At the LDA level, Na2WO4 (#227) ((001) in-plane biaxial strain of +0.8%) shows a calculated smallest valence-to-conduction band gap at the same k-point of 4.651 eV.
At the vdW-DF level, SnCaHf2O6 (#38) (at the lattice parameters of SnSrHf2O6) shows a calculated band gap of 3.28 eV.
According to PBEsol, Ca2TiPtO6 (#12) ((010) in-plane biaxial strain of -0.5%) has a hole effective mass mh* harmonically averaged over directions of 2.727 m_0, an E(ε) − E(0) of 0.837 meV/atom and an average in-plane stress (σxx + σyy)/2 (tensile > 0) of -2.020 GPa.
According to PBEsol, Ba2ZrMoO6 (#225) (uniaxially strained by -2.4% along [111]) has a DOS within ~0.2 eV of EF of 0.372 states/eV per atom, a DOS spin polarization near EF of 20.32 %, an E(ε) − E(0) of 5.621 meV/atom and a tension-positive uniaxial stress of -5.236 GPa.
At the PBEsol level, CoPd2Ni3 (#5) (uniaxially strained by -2% along [001]) shows an a-axis length of 7.742 Å, a lattice constant b of 4.532 Å, a length of lattice vector c of 4.767 Å, a mass per unit volume of 10.39 g/cm^3, an average distance from each atom to its closest neighbor of 2.487 Å and a distance from nickel to the closest atom in its first coordination shell of 2.466 Å.
According to MACE-MPA-0 (machine-learned potential), Fe6CoPt5 (P4/mmm) has a lowest optical-branch frequency at the BZ center (negative for an imaginary mode) of 67.56 cm-1.
According to PW91, AlBAs2 (#160) (uniaxially strained by +3% along [0001]) has an E(ε) − E(0) of 9.924 meV/atom and a tension-positive uniaxial stress of 5.667 GPa.
According to RPBE+D3, Hg2ZnTe3 (C2) (+2% biaxial strain in the (001) plane, other dimensions held) (remark: doubtful) has a hole effective mass mh* harmonically averaged over directions of 0.555 m_0.
According to PBE0@PBE, InGaAl4N6 (P3m1) has a calculated smallest valence-to-conduction band gap at the same k-point of 3.283 eV.
At the PBEsol level, Sr2HfNbO6 (#123) (remark: doubtful: it includes the strain energy of another functional's geometry) shows a formation energy from the elements of -3.13 eV atom⁻¹.
At the PET-OMat-S (machine-learned potential) level, BaMnPBi (#139) shows a formation energy from the elements of -0.55 eV atom⁻¹.
According to PBE, cubic CsCdCl3 has a B0 of 30 GPa.
At the SCAN level, CoCu (#187) ((10-10) in-plane biaxial strain of +1.6%) shows a net spin moment of 0.90 μB/atom.
According to LDA, a two-dimensional crystal of SnBiScSe4 (remark: doubtful) has an ionisation energy of 6.13 eV.
According to PBE, a two-dimensional crystal of In4Te2SeS (remark: doubtful) has a conduction band minimum below the vacuum level of 4.37 eV.
Experiment gives Ru2FeSn (Fm-3m) an ordered moment of 3.16 μB (for Fe, at 15 K, by neutron diffraction, on a powder). At the PBEsol level, Ru2FeSn (Fm-3m) (+2.4% biaxial strain in the (001) plane) shows a DOS within ~0.2 eV of EF of 0.682 states/eV per atom, a Fermi-surface average of vF of 3.312 10⁵ m/s, a DOS spin polarization near EF of 50.49 %, a largest local magnetic moment (spin contribution) of 3.083 Bohr magnetons, an E(ε) − E(0) of 15.07 meV/atom and an average in-plane stress (σxx + σyy)/2 (tensile > 0) of 7.013 GPa.
According to LDA, Co2As (#129) has a net spin moment of 0.27 μB/atom.
According to BLYP, Ga4NPAs2 (I-4) (+1% biaxial strain in the (001) plane) has an E(ε) − E(0) of 1.615 meV/atom and an average in-plane stress (σxx + σyy)/2 (tensile > 0) of 1.175 GPa.
According to MEAM (force field), Fe2Ni (#63) (remark: doubtful: it relaxed to a cell whose proportions differ from the given one's by over 8%) has a Hill shear modulus of 48.42 GPa, a polycrystalline Young's modulus (Hill) of 132.8 GPa, an ω_max(Γ) of the simulation cell of 262.5 cm-1, an E − E(I4/mmm ordering) of 15.28 meV/atom, a ν_VRH of 0.371 and an isotropic aggregate VP of 5.408 km s⁻¹.
At the PBE level, SnSiC2 (P-4m2) (+0.8% uniaxial strain along [100]) shows an average volume per atom of 13.2 Å3/atom.
At the PBEsol level, LiAu3O2 (#166) shows a stiffness matrix element C33 of 101.5 GPa, a stiffness matrix element C44 of 8.09 GPa, a ν_VRH of 0.452, an isotropic aggregate VP of 3.104 km s⁻¹, an aggregate shear-wave velocity VS of 0.922 km s⁻¹ and an elastic Debye temperature θD of 124.7 K.
According to SevenNet-0 (machine-learned potential), Zr2WTaSi4 (#6) has a Hill shear modulus of 51.69 GPa, a polycrystalline Young's modulus (Hill) of 140.5 GPa, a ν_VRH of 0.359, an isotropic aggregate VP of 5.272 km s⁻¹, an aggregate shear-wave velocity VS of 2.474 km s⁻¹ and an elastic Debye temperature θD of 327.6 K.
When SnO2 (P42/mnm) is measured, the band gap is 3.5 eV (approximate). According to GW (G₀W₀@PBEsol), SnO2 (P42/nmc) has a calculated smallest valence-to-conduction band gap at the same k-point of 1.972 eV.
At the r2SCAN level, Na4MnF7 (#119) shows a largest local magnetic moment (spin contribution) of 3.760 Bohr magnetons.
According to PBEsol, Hg5STe4 (#160) (at the lattice parameters of Cd5STe4) (remark: doubtful) has a DOS within ~0.2 eV of EF of 0.053 states/eV per atom.
At the MACE-MPA-0 (machine-learned potential) level, Ga3AlN4 (#156) shows a B0 of 160 GPa.
According to r²SCAN+D3(BJ), NbOCl3 (#136) ((001) in-plane biaxial strain of -2.4%) has an E(ε) − E(0) of 3.798 meV/atom and an average in-plane stress (σxx + σyy)/2 (tensile > 0) of -0.987 GPa.
According to PET-OMAD-S (machine-learned potential), Sr2SnO4 (#139) (at the lattice parameters of Sr2TiO4) has a lowest optical-branch frequency at the BZ center (negative for an imaginary mode) of 117.7 cm-1.
When unstrained TiAl2 (Cmmm) is measured, the volume is 16.09 Å³/atom (diffraction). At the EAM (force field) level, TiAl2 (Cmmm) (+1% uniaxial strain along [010]) shows an average volume per atom of 16.7 Å3/atom.
According to LDA, GaSb (uniaxially strained by +3% along [111]) has a lowest optical-branch frequency at the BZ center (negative for an imaginary mode) of 216.1 cm-1.
At the PET-OMat-S+D3(BJ) (machine-learned potential) level, BaPbZr2O6 (#25) ((010) in-plane biaxial strain of -3%) shows an E(ε) − E(0) of 26.04 meV/atom and an average in-plane stress (σxx + σyy)/2 (tensile > 0) of -10.14 GPa.
At the PBE level, Mg6S3Te2Se (#157) ((0001) in-plane biaxial strain of +1%) shows an average volume per atom of 27.4 Å3/atom.